Calculated properties

At the PBE+rVV10L level, C1 Hf2 Mo1 N2 (P3m1) ((0001)-plane biaxial strain: -0.5%) shows a mean atomic volume of 11 A^3/atom. At the DFT-PBEsol level, Al1 As4 Ga1 In2 (Pmm2) ((010)-plane biaxial strain: +1.2%) shows a maximum distance from Ga to its first-shell neighbors of 2.502 Å and an out-of-plane strain ε⊥ for the (010) orientation of -0.754 %. At the hybrid DFT (HSE06) level, a sheet of PbSe (on the lattice of SnSe) shows a calculated Eg of 1.5 eV. According to DFT-PBEsol, S1 Se3 Te1 Zn5 (Imm2) (+3% biaxial strain parallel to (001), zero out-of-plane strain) has an average distance from each atom to its closest neighbor of 2.486 Å, a minimum first-shell distance around Se of 2.493 Å and a maximum distance from Se to its first-shell neighbors of 2.501 Å. According to PW91, Co1 Mn1 Ni5 Pd1 (Pmm2) has a DOS within ~0.2 eV of EF of 1.222 states/eV per atom, a spin polarisation near the Fermi level of -58.20 % and a highest spin moment of any atom of 3.380 Bohr magnetons. According to DFT (LDA), Mo2 Nb1 S10 Sn2 (P-3m1) has a calculated Eg of 0.0 eV. In experiments on Br1 F1 Pb1 (P4/nmm), the volume is 22.10 Å³/atom (diffraction). According to DFT-PBEsol, Br1 F1 Pb1 (P4/nmm) has a mean atomic volume of 22 A^3/atom. At the PW91 level, Bi1 Cl6 Cs2 Tl1 (Fm-3m) (remark: doubtful: it includes the strain energy of another functional's geometry) shows a formation energy of -1.7 eV atom⁻¹. At the DFT-PBE level, SrNbAsO6 (P312) (remark: without LO-TO splitting) shows a top zone-centre optical mode of 710 cm⁻¹. According to WC, Ge1 Hf1 Si3 Ta1 (Cm) has a DOS within ~0.4 eV of EF of 0.404 states/eV per atom. At the DFT (LDA) level, titanium orthosilicate (TiSiO4) (F-43m) shows a calculated Eg of 4.1 eV. According to DFT-PBEsol, a sheet of tin selenide (SnSe) (in-plane εxx = εyy = -1%) has a harmonic average of the effective mass of holes over crystal directions of 0.114 mₑ. According to SevenNet-0 (machine-learned potential), Co1 Ni1 Pt1 (P3m1) (remark: not the ground state) has a bulk elastic modulus of 246 GPa. According to TPSS, Mg2AsTe2 (P63/mmc) (at 6 GPa) has a DOS within ~0.2 eV of EF of 0.660 states/eV per atom. According to DFT-PBE, Al1 Co2 Nb1 (P4/mmm) (remark: without LO-TO splitting) has a top zone-centre optical mode of 336 cm⁻¹. At the DFT-PBE level, ScCu2AlO4 (C2/m) (remark: doubtful: it includes the strain energy of another functional's geometry) shows a formation energy of -2.2 eV atom⁻¹. At the PET-OMat-S+D3(BJ) (machine-learned potential) level, Cs1 H6 K1 Mn1 (F-43m) shows a GH of 5.07 GPa, a polycrystalline Young's modulus (Hill) of 13.64 GPa, a second-order elastic constant C11 of 22.57 GPa, a second-order elastic constant C12 of 10.73 GPa and a second-order elastic constant C44 of 4.57 GPa. According to vdW-DF-cx, PtCrSTe (R3m) (remark: doubtful: it includes the strain energy of another functional's geometry) has a formation energy of -0.1 eV atom⁻¹. At the DFT-PBEsol level, Co10 Fe3 Pt1 (P3m1) shows a formation energy of 0.1 eV atom⁻¹. At the DFT-PBEsol level, MgCdZn2Te4 (Cm) (+0.75% biaxial strain in the (001) plane) shows a strain-induced change in total energy of 0.576 meV atom⁻¹ and a mean in-plane stress (negative in compression) of 0.455 GPa. According to DFT-PBE, Al1 As1 In1 Sb1 (Pmm2) ((100)-plane biaxial strain: +1.5%) has a maximum distance from Sb to its first-shell neighbors of 2.831 Å and an out-of-plane strain ε⊥ for the (100) orientation of -0.934 %. According to PET-MAD-S 1.6 (machine-learned potential), Al1 C1 Nb1 Ti1 (P-6m2) (+3% uniaxial deformation along [0001]) has a mean atomic volume of 14 A^3/atom. At the DFT-PBE level, ordered Zr0.75Ti0.25O2 (I-42m) ((001)-plane biaxial strain: +1.5%) shows a strain-induced change in total energy of 7.326 meV atom⁻¹ and a mean in-plane stress (negative in compression) of 6.767 GPa. According to DFT (r2SCAN), B1 Sn2 Ta1 (P3m1) has a crystal density of 8.506 g/cm3, an average distance from each atom to its closest neighbor of 2.430 Å, an a of 3.922 Å, a lattice constant c of 6.289 Å and an average Sn-site bond length (first coordination sphere) of 2.719 Å.